compound	space group	case	expt.	method	remark	result
cubic BZO	-	+0.75% shear strain between [001] and [110]	-	optB88-vdW	doubtful	reciprocal of the direction-averaged inverse hole effective mass 1.225 m₀
Te2MoO9	P-3m1	-	-	PBE	-	D$_{calc}$ 4.951 g/cm³; average distance from each atom to its closest neighbor 1.901 angstrom
Mg4Zn3O7	C2/m	C2/m order with 48% unlike pairs	-	MACE-MPA-0 (machine-learned potential)	-	energy relative to the Cm ordering -0.508 meV atom⁻¹
rhombohedral AsSbSTe$_2$	R3m	-	-	GW (G₀W₀@PBE)	-	computed lowest direct band-gap energy E$_{dir}$ 0.428 eV
Zr3Ti4N7	R3m	-1.5% uniaxial strain along [0001]	-	MACE-MPA-0 (machine-learned potential)	-	E$_{strain}$ 2.435 meV atom⁻¹; uniaxial stress σ (positive in tension) -4.834 GPa
tetragonal HoOs$_2$Sn$_2$	I4/mmm	-	-	PBEsol	-	unit-cell parameter a 4.400 angstrom; lattice parameter c 10.89 angstrom; D$_{calc}$ 12.33 g/cm³; average distance from each atom to its closest neighbor 2.746 angstrom
orthorhombic Ga$_3$PNSb	Imm2	-	-	LDA	-	N(E) within ~0.2 eV of E$_F$ 0.218 states/eV per atom
VTaC2	P4/mmm	-	-	PBE	without LO-TO splitting	ω$_{max}$(Γ) 678 1/cm
hexagonal-diamond germanium	-	+0.75% biaxial strain in the (0001) plane	unstrained Ge (Fd-3m): volume 22.63 Å³/atom (diffraction)	PBE	-	cell volume per atom 24 A^3/atom
orthorhombic HfGe$_2$SiO$_8$	Cmmm	+3.6% uniaxial strain along [010]	-	PBEsol	-	cell volume per atom 10 A^3/atom
La2TiO5	Pnma	-	-	PBEsol	-	reciprocal of the direction-averaged inverse hole effective mass 2.117 m₀
rhombohedral TiSiC$_2$	R3m	+0.8% uniaxial strain along [0001]	-	r2SCAN+D3(BJ)-ATM	-	effective mass of electrons 0.80 m₀
CsNaCl2	R-3m	+3% biaxial strain in the (0001) plane, other dimensions held	-	GLLB-SC	-	computed lowest direct band-gap energy E$_{dir}$ 8.944 eV
orthorhombic MnFe$_2$PdB$_2$	Cmm2	-	-	PBEsol	-	computed bandgap 0.0 eV
trigonal TiPtSSe$_3$	P3m1	-	-	PBE+D3(BJ)	-	(ρλ)_c 103.2 10⁻¹⁶ Ω m²; Voigt-Reuss-Hill Poisson ratio ν$_{VRH}$ 0.244
CuSnO2	P4mm	-	-	r2SCAN	doubtful	N(E) within ~0.2 eV of E$_F$ 0.349 states/eV per atom; average electron speed at the Fermi level 3.879 10⁵ m/s
rutile-type silicon dioxide	-	-	-	non-SCC DFTB (tight binding)	-	energy relative to the Imma phase 154.2 meV atom⁻¹
monoclinic ordered Mg$_{0.5}$Cd$_{0.5}$SnO$_2$	Pm	at 4 GPa	-	HSE06@PBE	-	computed bandgap 1.0 eV
orthorhombic TaTi$_2$Co$_8$Ni	Pmm2	-	-	MACE-MPA-0 (machine-learned potential)	-	ΔH$_f$ -0.3 eV/atom
tetragonal SrSnTi$_2$O$_6$	I-42m	-	-	PBE	-	ΔH$_f$ -2.7 eV/atom
GaAl2P3	I-4m2	-	-	PBE	-	cell volume per atom 21 A^3/atom
indium monoselenide	-	atomically thin sheet, +4.8% biaxial strain in its plane	-	PBE	doubtful	reciprocal of the direction-averaged inverse hole effective mass 1.849 m₀
rhombohedral boron subphosphide	R-3m	+1% uniaxial strain along [0001]	unstrained B6P (R-3m): band gap 3.3 eV (300 K, indirect)	PBE	-	computed bandgap 2.5 eV
rhombohedral cadmium(II) iodide	R-3m	-	CdI2 (P3m1): volume 35.47 Å³/atom (diffraction)	r2SCAN+rVV10	-	cell volume per atom 36 A^3/atom